According to DFT-PBE, MgI₂O₆ (P2₁) (applied [010]–[001] shear of +2.25%) has a calculated E_gap of 3.5 eV. At the DFT (LDA) level, 1T-HfSe₂ (P3̄m1) (biaxial ε∥ = +2%, (0001) plane) shows a calculated E_gap of 0.2 eV. Measurements on unstrained HfSe2 (P-3m1) find a band gap of 1.24 eV (300 K, transmittance and thermoreflectance). At the rev-vdW-DF2 level, Sn₃NiTe₄ (R3m) shows a calculated E_gap of 0.0 eV. At the DFT-r2SCAN level, YIn₂N₃ (C2/c) (biaxial ε∥ = -3%, (001) plane) shows a calculated E_gap of 1.6 eV. At the PBE0@PBE level, LaBrCl₂ (Pm) (uniaxial strain ε = -3% along [100]) shows a calculated E_gap of 6.9 eV. According to GW (G0W0 from PBE), NaI (Fm3̄m) (external pressure of 1.5 GPa) has a calculated E_gap of 5.8 eV. When NaI (Fm-3m) at ambient pressure is measured, the band gap is 5.8 eV. According to PBE+D4, Ga2Al2PAs3 (Cm) (+2% uniaxial strain along [100], other dimensions held) has a calculated E_gap of 1.0 eV. According to HSE06@PBE, BaLiAgGeSe4 (I-4) has a calculated E_gap of 1.5 eV. At the MS2 level, Hg3Se2Te (P-3m1) (on the lattice of Pb3Se2Te) shows a calculated E_gap of 0.0 eV. At the HSEsol level, OsSe2 (Pnnm) shows a calculated E_gap of 1.0 eV. At the DFT-HSE06 level, HfGeTiSiO₈ (I4̄m2) shows a calculated E_gap of 2.7 eV. According to DFT-r2SCAN, FeB-type TiSi (Pnma) (uniaxial strain ε = -1% along [001]) has a calculated E_gap of 0.0 eV. As measured, unstrained TiSi (Pnma) has a band gap of 0 eV (metallic, no gap).